{"formula": "SnAu2La2Si", "sg": "P3m1, no. 156", "xc": "DFT-r2SCAN", "stiffness matrix element C11 [GPa]": 156, "stiffness matrix element C12 [GPa]": 72.1, "stiffness matrix element C13 [GPa]": 60.2, "stiffness matrix element C33 [GPa]": 77.1, "stiffness matrix element C44 [GPa]": 41.1, "stiffness matrix element C14 [GPa]": 3.4}
{"formula": "AlCuPd4", "sg": "C2/m, no. 12", "xc": "DFT-r2SCAN", "stiffness matrix element C44 [GPa]": 65.0, "stiffness matrix element C55 [GPa]": 78.6, "stiffness matrix element C66 [GPa]": 90.4, "stiffness matrix element C15 [GPa]": -31.7, "stiffness matrix element C25 [GPa]": 10.1, "stiffness matrix element C35 [GPa]": 23.6}
{"formula": "L12 GaNi3", "xc": "DFT-r2SCAN", "stiffness matrix element C11 [GPa]": 271, "stiffness matrix element C12 [GPa]": 170, "stiffness matrix element C44 [GPa]": 134, "expt.": "C11 191.1 GPa (rectangular parallelepiped resonance), C12 123.2 GPa (rectangular parallelepiped resonance), C44 107.5 GPa (rectangular parallelepiped resonance)"}
{"formula": "C16H20O", "sg": "P2_1, no. 4", "xc": "r2SCAN+rVV10", "stiffness matrix element C44 [GPa]": 5.7, "stiffness matrix element C55 [GPa]": 5.9, "stiffness matrix element C66 [GPa]": 3.2, "stiffness matrix element C15 [GPa]": 0.3, "stiffness matrix element C25 [GPa]": 2.1, "stiffness matrix element C35 [GPa]": -0.7}
{"formula": "Ti4CN", "sg": "P2_1/c, no. 14", "xc": "DFT-r2SCAN", "stiffness matrix element C44 [GPa]": 138, "stiffness matrix element C55 [GPa]": 135, "stiffness matrix element C66 [GPa]": 147, "stiffness matrix element C15 [GPa]": 19.2, "stiffness matrix element C25 [GPa]": -25.7, "stiffness matrix element C35 [GPa]": 23.7}
{"formula": "C15H12N2OS", "sg": "P-1", "xc": "r2SCAN+rVV10", "stiffness matrix element C24 [GPa]": -1.2, "stiffness matrix element C25 [GPa]": 1.3, "stiffness matrix element C26 [GPa]": -3.3, "stiffness matrix element C34 [GPa]": 0.6, "stiffness matrix element C35 [GPa]": -1.4, "stiffness matrix element C36 [GPa]": 2.0}
{"formula": "Zn12Dy", "sg": "I4/mmm, no. 139", "xc": "DFT-r2SCAN", "stiffness matrix element C11 [GPa]": 201, "stiffness matrix element C12 [GPa]": 36.1, "stiffness matrix element C13 [GPa]": 59.5, "stiffness matrix element C33 [GPa]": 151, "stiffness matrix element C44 [GPa]": 63.8, "stiffness matrix element C66 [GPa]": 51.2}
{"formula": "Ga16Pt7Zr6", "sg": "Fm-3m, no. 225", "xc": "DFT-r2SCAN", "stiffness matrix element C11 [GPa]": 202, "stiffness matrix element C12 [GPa]": 102, "stiffness matrix element C44 [GPa]": 55.6}
{"formula": "SnZr4N2S", "sg": "P-6m2, no. 187", "xc": "DFT-r2SCAN", "stiffness matrix element C11 [GPa]": 241, "stiffness matrix element C12 [GPa]": 105, "stiffness matrix element C13 [GPa]": 120, "stiffness matrix element C33 [GPa]": 274, "stiffness matrix element C44 [GPa]": 106}
{"formula": "Ag5SeF2", "sg": "Cm, no. 8", "xc": "DFT-r2SCAN", "stiffness matrix element C11 [GPa]": 85.9, "stiffness matrix element C12 [GPa]": 55.5, "stiffness matrix element C13 [GPa]": 60.1, "stiffness matrix element C22 [GPa]": 77.8, "stiffness matrix element C23 [GPa]": 64.6, "stiffness matrix element C33 [GPa]": 81.3}
{"formula": "CuBa3Sb2O9", "sg": "C2/m, no. 12", "xc": "DFT-r2SCAN", "remark": "elastically unstable", "stiffness matrix element C11 [GPa]": 272, "stiffness matrix element C12 [GPa]": 78.9, "stiffness matrix element C13 [GPa]": 75.5, "stiffness matrix element C22 [GPa]": 240, "stiffness matrix element C23 [GPa]": 69.4, "stiffness matrix element C33 [GPa]": 271}
{"formula": "SnSc2MgO6", "sg": "R3, no. 146", "xc": "DFT-r2SCAN", "stiffness matrix element C11 [GPa]": 306, "stiffness matrix element C12 [GPa]": 141, "stiffness matrix element C13 [GPa]": 103, "stiffness matrix element C33 [GPa]": 254, "stiffness matrix element C44 [GPa]": 83.9, "stiffness matrix element C14 [GPa]": 10.8}